First-principles data

Q: What does PBEsol give for Ca2Cu3PdGe2P2 (C2, monoclinic) ((001) biaxial strain, ε = +2.4%)?
A: The electronic density of states near the Fermi level (within about 0.2 eV) is 0.258 states/eV per atom, the strain energy is 8.740 meV per atom and the avg. in-plane stress (+ = tension) is 3.632 GPa.

Q: What does GLLB-SC give for BeCdHgSe3 (P3m1, trigonal)?
A: The hole effective mass (harmonic mean over directions) is 0.230 m_e.

Task: estimate the MACE-MPA-0 (machine-learned potential) result for TaPt2 (Fd-3m, cubic).
Answer: minimum optical phonon frequency ω_min at the Γ point (imaginary modes negative) -69.22 1/cm

Task: estimate the MACE-MPA-0+D3(BJ) (machine-learned potential) result for wurtzite CdSe (P63mc, hexagonal) (uniaxial strain ∥ [1-100]: +2.4%, transverse dimensions constant).
Answer: strain energy 3.073 meV per atom and axial stress under uniaxial loading (tensile positive) 1.404 GPa

Q: What does PBEsol+DMFT give for Mn2Ga5 (P4/mbm, tetragonal) (+3.6% (110) biaxial strain, out-of-plane dimension fixed)?
A: The calculated Eg is 0.00 eV.

Q: What does PBEsol give for Ca4AuCu3 (Pmm2, orthorhombic)?
A: The volume per atom is 23.3 A^3/atom.

Q: What does r²SCAN give for NbMoSiC3 (P3m1, trigonal) (P3m1 ordering, 14% unlike pairs)?
A: The unit-cell edge length a is 3.319 Å, the unit-cell edge length c is 15.74 Å, the theoretical density is 5.593 g cm⁻³ and the mean NN distance is 1.976 Å.

Q: What does SevenNet-0 (machine-learned potential) give for Y3CoScS7 (P63, hexagonal) (remark: without LO-TO splitting)?
A: The ω_max(Γ) is 361 1/cm.

Task: estimate the r²SCAN result for Ta4VW5 (P4/mmm).
Answer: electronic density of states near the Fermi level (within about 0.2 eV) 0.724 states/eV per atom

Q: What does PET-OMat-S (machine-learned potential) give for HfWB2 (Amm2, orthorhombic) (remark: without LO-TO splitting)?
A: The ω_max(Γ) is 603 1/cm.

Task: estimate the HSE06 result for C4H12F4O2Se2Pb2 (P-1, triclinic) (under 4.5 GPa).
Answer: calculated Eg 5.06 eV

Task: estimate the PET-OMat-S (machine-learned potential) result for Mg3HfSe2Br6 (P21/c, monoclinic).
Answer: bulk elastic modulus 14 GPa

Q: What does AM05 give for CaLu2O4 (Fd-3m, cubic)?
A: The G_Hill is 49.19 GPa, the Young's modulus (Voigt–Reuss–Hill average) is 130.1 GPa, the elastic constant C11 is 165.0 GPa, the elastic constant C12 is 100.7 GPa and the elastic constant C44 is 65.38 GPa.

Task: estimate the HSE06 result for Pb2CdBeS4 (P3m1, trigonal).
Answer: theoretical density 5.235 g cm⁻³, mean NN distance 2.488 Å, unit-cell edge length a 3.966 Å, unit-cell edge length c 15.46 Å and mean first-shell distance at the S site 2.610 Å

Q: What does MACE-MPA-0 (machine-learned potential) give for Heusler MnFe2Si ((001) biaxial strain, ε = -1.5%)?
A: The volume per atom is 10.7 A^3/atom.
In the lab, unstrained MnFe2Si (Fm-3m) shows a volume of 10.92 Å³/atom (diffraction).

Q: What does vdW-DF2 give for NbSn2 (P6422, hexagonal) (remark: doubtful: it includes the strain energy of another functional's geometry)?
A: The formation energy is 0.37 eV/atom.

Task: estimate the PET-OMat-S (machine-learned potential) result for Ta2Co3Cu (R-3m, rhombohedral) (remark: without LO-TO splitting).
Answer: ω_max(Γ) 381 1/cm

Q: What does HSE06 give for Ge2Sn2S3Te (Cm, monoclinic)?
A: The calculated direct gap Eg,dir is 0.445 eV.

Q: What does r²SCAN+rVV10 give for V2SSe3 (Pmn21, orthorhombic) ((001) biaxial strain, ε = +3%) (remark: doubtful: the average over energy may be far from the value at the Fermi level itself, and can even change the other way)?
A: The electronic density of states near the Fermi level (within about 0.4 eV) is 0.505 states/eV per atom.

Task: estimate the PET-OMat-S+D3(BJ) (machine-learned potential) result for ZrGeSeTe3 (Cmc21, orthorhombic).
Answer: minimum optical phonon frequency ω_min at the Γ point (imaginary modes negative) 42.94 1/cm

Q: What does LDA give for MgHgS2 (Cm, monoclinic) ((001) biaxial strain, ε = -1%)?
A: The volume per atom is 23.3 A^3/atom.

Q: What does LDA give for NbB12 (Fm-3m, cubic)?
A: The electronic density of states near the Fermi level (within about 0.4 eV) is 0.148 states/eV per atom.

Task: estimate the EAM (force field) result for Ni2AgCu5 (Pmm2, orthorhombic) (-1% uniaxial deformation along [100]).
Answer: strain energy 0.370 meV per atom and axial stress under uniaxial loading (tensile positive) -0.993 GPa

Task: estimate the r²SCAN result for Ca2SiS4 (P21/m, monoclinic).
Answer: volume per atom 22.3 A^3/atom